Computed values

* ordered Na0.5Li2.5P in No. 156: PET-OMat-S+D3(BJ) (machine-learned potential) (remark: without LO-TO splitting) highest Γ-point phonon frequency 485 1/cm
* RbVF6 in No. 132: DFT (r2SCAN) total magnetic moment per atom 0.00 μ_B/atom
* InBiSb4Se6Te3, sheet, +1.2% biaxial strain in its plane: DFT (PBE) m_h* (harmonic average over directions) 0.597 m_e
* ordered Hg0.2Zn0.8S in No. 160: PET-MAD-S 1.6 (machine-learned potential) bulk elastic modulus 70 GPa
* vacancy-ordered double perovskite cesium hexachlorostannate: DFT (r2SCAN) unit-cell parameter a 10.48 Å, D_calc 3.446 g/cm^3, average nearest-neighbor distance 2.733 Å, shortest center-to-vertex distance in the Cs coordination polyhedron 3.709 Å, distance from Cs to its farthest first-shell neighbor 3.709 Å [expt.: a = 10.355 Å (powder, diffraction)]
* Bi3Te2Se in No. 156, under biaxial strain of +0.5% in the (0001) plane: HSE06@PBE (remark: doubtful: the gap is so narrow that the bands may be crossed or inverted) calculated direct gap E_g,dir 0.138 eV
* rutile VO2 in P42/mnm, -1.5% uniaxial strain along [001]: DFT (PBEsol) density of electronic states g(E) within roughly 0.2 eV on either side of the Fermi level 0.523 states/eV per atom, spin polarization around the Fermi energy 69.92 %, highest spin moment of any atom 0.969 Bohr magnetons, E_strained − E_unstrained 2.470 meV per atom, uniaxial stress (tension positive) -5.054 GPa
* ordered SnS0.75SeTe0.25 in No. 156, under uniaxial strain of -1.5% in the [0001] direction: rev-vdW-DF2 density of electronic states g(E) within roughly 0.4 eV on either side of the Fermi level 0.189 states/eV per atom, E_strained − E_unstrained 0.544 meV per atom, uniaxial stress (tension positive) -0.431 GPa
* LuOs2Si2 in I4/mmm: DFT (PBEsol) volume per atom 16.1 A^3/atom
* ilmenite-type MgGeO3 in R-3: DFT (PBEsol) calculated direct gap E_g,dir 4.076 eV [expt.: MgGeO3 (Pbca): optical gap = 5.68 eV (polycrystal, 295 K, diffuse reflectance)]
* BiIn3O6 in No. 146, under biaxial strain of +2% in the (0001) plane: LDA (VWN) calculated band-gap energy 1.64 eV
* Hf2VC3 in C2/m, +2% uniaxial strain along [010], other dimensions held: DFT (PBE) average nearest-neighbor distance 2.196 Å, shortest center-to-vertex distance in the V coordination polyhedron 2.116 Å, distance from V to its farthest first-shell neighbor 2.234 Å
* ordered Sn0.5Si0.5O2 in No. 65, biaxially strained by +1% in the (010) plane, cell otherwise fixed: rigid-ion Morse (force field) wavenumber of the lowest-lying optical phonon at the Brillouin zone centre (negative if imaginary) -238.1 1/cm
* Ba2HfReO6 in No. 123, strained +2.25% in shear between [110] and [001]: PW91 density of electronic states g(E) within roughly 0.2 eV on either side of the Fermi level 0.263 states/eV per atom, E_strained − E_unstrained 1.871 meV per atom, tangential stress 1.920 GPa
* ordered TaTe1.5Se0.5 in No. 156: PBE+D3(BJ) D_calc 9.422 g/cm^3, average nearest-neighbor distance 2.725 Å, unit-cell parameter a 3.586 Å, c-axis length 13.04 Å, mean bond length between the Te site and its 3 nearest neighbours 2.785 Å
* MgScAgTl in No. 216: DFT (LDA) volume per atom 19.2 A^3/atom